Formula & Space group & System & Theory & Remark & Result & experimental value \\
\hline
tetragonal Ni6 Pt1 Sn1 & P4/mmm, tetragonal & - & MACE-MPA-0 (machine-learned potential) & - & stiffness matrix element C44 109.3 GPa; ν_VRH 0.306; polycrystalline longitudinal sound velocity 5.216 km/s; polycrystalline transverse sound velocity 2.757 km/s; Debye temperature derived from elastic moduli 394.6 K & - \\
rhombohedral Co3 Cu2 Ni2 & R3m, rhombohedral & external pressure of 3 GPa & PBEsol & - & net magnetization 0.8 μB/atom & - \\
triclinic Au1 Lu1 Pd3 & P1, triclinic & P1 ordered phase, 44% dissimilar pairs & r²SCAN & - & density of states N(E) averaged over approximately E_F ± 0.4 eV 0.483 states/eV per atom; energy relative to the Cm ordering 5.925 meV/atom & - \\
tetragonal La1 Nd2 O1 Sn1 & P4/mmm, tetragonal & ε_biax = +2% in the (001) plane & HSE06 & - & mean in-plane normal stress in the tension-positive convention 2.628 GPa & - \\
BaTiSe3 & P63/mmc & +1% uniaxial strain along [0001] & rMS-RPBEl & - & elastic strain energy 0.486 meV/atom; stress along the uniaxial loading direction (positive for tension) 0.766 GPa & - \\
SmOF & R-3m & - & r²SCAN & doubtful: it includes the strain energy of another functional's geometry & formation energy per atom -3.9 eV per atom & - \\
Zr2NiSbP & P63/mmc & - & LAK & - & computed electronic band gap 0.0 eV & - \\
orthorhombic In1 Zr2 & Cmcm, orthorhombic & - & HSE06 & - & density of states N(E) averaged over approximately E_F ± 0.2 eV 0.614 states/eV per atom & - \\
trigonal Hg1 S2 Se1 Zn2 & P3m1, trigonal & - & MACE-MPA-0 (machine-learned potential) & without LO-TO splitting & highest phonon wavenumber at q = 0 (without LO–TO splitting) 296 cm⁻¹ & - \\
L12 TiPd3 & - & - & MACE-MPA-0 (machine-learned potential) & - & average volume per atom 15 Å³/atom & volume = 13.94 Å³/atom (diffraction) \\
triclinic C18H4F4N4S4 & P-1, triclinic & external pressure of 1 GPa & r²SCAN+rVV10 & doubtful & average electron effective mass 1.64 m0 & - \\
tetragonal N4 Rb2 Ti1 W1 & I-4, tetragonal & (001)-plane biaxial strain: +2%, cell clamped out of plane & PBEsol & - & computed smallest direct gap 1.773 eV & - \\
orthorhombic ordered Rb3OCl0.5Br0.5 & Cmmm, orthorhombic & - & r²SCAN & - & computed electronic band gap 1.0 eV & - \\
tetragonal Ta1 V7 & I4/mmm, tetragonal & external pressure of 8 GPa & HSE06 & - & computed electronic band gap 0.0 eV & - \\
LaNi4Co & Cmmm & - & MACE-MPA-0 (machine-learned potential) & - & formation energy per atom -0.2 eV per atom & LaNi4Co (CaCu5 type, P6/mmm): formation enthalpy = -147.3 kJ/mol (298 K) \\
orthorhombic Ir1 O3 Y4 & Cmmm, orthorhombic & - & r²SCAN & - & density of states N(E) averaged over approximately E_F ± 0.2 eV 0.591 states/eV per atom & - \\
CHN5O3 & Cc & - & HSE06+D3 & - & average volume per atom 11 Å³/atom & volume = 11.22 Å³/atom (173 K, diffraction) \\
Pt2Cu2Al & R-3m & - & PBEsol & - & computed electronic band gap 0.0 eV & - \\
monoclinic Br3 C3 N3 & C2/c, monoclinic & - & rVV10 & - & average volume per atom 18 Å³/atom & - \\
orthorhombic Cu2 Nb1 & Immm, orthorhombic & - & WC & - & average volume per atom 14 Å³/atom & - \\
tetragonal F2 Ga1 H4 Lu1 & I4/mmm, tetragonal & - & EV93 & - & computed smallest direct gap 3.917 eV & - \\
rhombohedral ordered MnCo2Ge0.75Si0.25 & R-3m, rhombohedral & - & PET-OMat-S (machine-learned potential) & - & formation energy per atom -0.3 eV per atom & - \\
monoclinic Ge4 Nb1 Ni4 W3 & Pm, monoclinic & - & r²SCAN+rVV10+SOC & - & density of states N(E) averaged over approximately E_F ± 0.4 eV 0.430 states/eV per atom & - \\
tetragonal C2 Fe2 Pr1 & I4/mmm, tetragonal & - & PET-OMat-S (machine-learned potential) & without LO-TO splitting & highest phonon wavenumber at q = 0 (without LO–TO splitting) 589 cm⁻¹ & - \\
tetragonal Ni2 Ta1 Ti1 & P4/mmm, tetragonal & - & r²SCAN & - & density 10.39 g/cm^3; mean nearest-neighbor separation 2.627 Å; lattice parameter a 4.449 Å; unit-cell edge length c 2.797 Å; ⟨d_NN⟩ (Ni site, 8-fold coordination) 2.627 Å & - \\
orthorhombic P1 Sb1 Sr2 Zn1 & Cmc21, orthorhombic & external pressure of 4 GPa & r²SCAN & - & lattice parameter a 4.320 Å; length of lattice vector b 15.90 Å; unit-cell edge length c 7.703 Å; density 4.936 g/cm^3; mean nearest-neighbor separation 2.725 Å; ⟨d_NN⟩ (Sb site, 8-fold coordination) 3.138 Å & - \\
tetragonal magnesium antimonate (MgSb2O6) & P-421m, tetragonal & - & SCAN & doubtful & harmonic mean of the directional hole effective masses 5.838 m0 & - \\
triclinic ordered Hf0.25Zr0.75O2 & P1, triclinic & (001)-plane biaxial strain: +1.5%, cell clamped out of plane & r²SCAN & doubtful & average electron effective mass 1.97 m0 & - \\
cubic Fe3 Nb1 & Pm-3m, cubic & with the lattice vectors of VFe3 & MACE-MPA-0 (machine-learned potential) & - & bulk elastic modulus 295 GPa & - \\
ZrRuFeSn & P42/mmc & - & PBEsol & - & computed electronic band gap 0.0 eV & - \\
rhombohedral Fe1 Hf2 Mn3 & R-3m, rhombohedral & ε_biax = +1.5% in the (10-10) plane & SevenNet-l3i5 (machine-learned potential) & - & average volume per atom 14 Å³/atom & - \\
tetragonal Al1 K1 Se2 & I4/mcm, tetragonal & ε_biax = -2.4% in the (001) plane & HSE06+BSE & - & optical reflectance for 589 nm light 17.92 %; index of refraction at 589 nm 2.468 & - \\